WPtSe2Te2 (P-3m1) / vdW-DF-C09 (remark: doubtful: differences from other cells or methods may come from unequal k-meshes, smearings or other settings) / bulk modulus B: 53 GPa
FeNi5 (P4/mmm), +3% biaxial strain in the (001) plane / PBEsol / length of lattice vector a: 2.531 Å / c-axis lattice parameter: 10.09 Å / volumetric mass density: 8.976 g cm⁻³ / average nearest-neighbour interatomic distance: 2.450 Å / shortest Ni–neighbor distance in the first coordination shell: 2.434 Å / distance from Ni to its farthest first-shell neighbor: 2.531 Å
Ti2V3Fe (R-3m) / r2SCAN / atomic volume: 14.0 Å³ per atom
GeSi7 (R-3m), +2.4% biaxial strain in the (0001) plane, other dimensions held / vdW-DF3-opt2 / DOS within ~0.2 eV of E_F: 0.476 states/eV per atom / energy difference ΔE with respect to the unstrained lattice: 12.23 meV/atom / mean in-plane stress σ_∥ (positive = tensile): 3.461 GPa
krypton (Kr) (Fm-3m), at 8 GPa / r2SCAN+D3(BJ) / strong-absorption onset (α = 10 μm⁻¹): 9.695 eV / reflectance at 589 nm: 6.271 % / index of refraction at 589 nm: 1.668 / k (589 nm): 0.000 / index of refraction at 193 nm: 1.815 / k (193 nm): 0.000; vs experiment: Kr (solid, Fm-3m) at ambient pressure: refractive index = 1.367 (at 589 nm, 67 K)
hexagonal lithium antimonide / rSCAN / atomic volume: 19.9 Å³ per atom; vs experiment: volume = 19.88 Å³/atom (diffraction)
Au2CdGeTe4 (Amm2) / BEEF-vdW / atomic volume: 33.9 Å³ per atom
C2H18CdN2O12S2 (P-1), at 1 GPa / r2SCAN+D3(BJ) / atomic volume: 8.6 Å³ per atom; vs experiment: C2H18CdN2O12S2 (P-1) at ambient pressure: volume = 9.09 Å³/atom (293 K, diffraction)
InAl5As4P2 (P3m1), at 6 GPa / PBEsol / median energy of optical excitations: 4.485 eV
Cd4SSe2Te (P4/mmm), at 4.5 GPa / HSE06 / theoretical VBM–CBM gap: 0.00 eV
LaMoN3 (P2_1/m), -2% biaxial strain in the (001) plane / r2SCAN (remark: doubtful) / hole effective mass m_h* harmonically averaged over directions: 1.347 m0
BaSrScRuO6 (F-43m) / HSE06 (remark: not the ground state; without LO-TO splitting) / ω_max(Γ): 813 1/cm
Sc4RhCu2In (R-3m), +1.5% shear strain between [0001] and [1-100] / PBEsol / DOS within ~0.2 eV of E_F: 0.665 states/eV per atom / energy difference ΔE with respect to the unstrained lattice: 0.456 meV/atom / tangential stress: 0.547 GPa
VNi2Si2 (I4/mmm) / SCAN / DOS within ~0.2 eV of E_F: 0.318 states/eV per atom / spin polarization ratio near the Fermi energy: -54.41 % / maximum local spin moment: 1.104 Bohr magnetons
Nb3Si2 (P4/mbm) / MACE-MPA-0 (machine-learned potential) / atomic volume: 15.7 Å³ per atom
niobium tetrafluoride (NbF4) (I4/mmm), +1% biaxial strain in the (001) plane / r2SCAN+D3(BJ) (remark: doubtful: the average over energy may be far from the value at the Fermi level itself, and can even change the other way) / DOS within ~0.2 eV of E_F: 0.374 states/eV per atom